First-principles data

## LiPS (space group P21/m)
SCAN results
volume per atom: 18.8 Å³ per atom

## CuAu-ordered copper indium diselenide, -1.5% biaxial strain in the (001) plane
LDA results
volume per atom: 23.9 Å³ per atom
lab value: unstrained CuInSe2 (I-42d): volume 24.24 Å³/atom (diffraction)

## TaNi2 (space group Cmmm)
r²SCAN+rVV10 results
volume per atom: 12.7 Å³ per atom
lab value: TaNi2 (I4/mmm): volume 13.11 Å³/atom (diffraction)

## MgPt4PdSb (space group P4/mmm)
HSE06 results
volume per atom: 16.8 Å³ per atom

## CsKBrI (space group R3m), +2% uniaxial strain along [0001]
PBEsol results
volume per atom: 44.8 Å³ per atom

## BaSrNF (space group R3m)
HSE06 results
volume per atom: 20.9 Å³ per atom

## InGa3N4 (space group R3m)
PET-OMat-S (machine-learned potential) results
volume per atom: 12.8 Å³ per atom

## HgGa2PbBr4 (space group C2/m)
optB88-vdW results
volume per atom: 32.3 Å³ per atom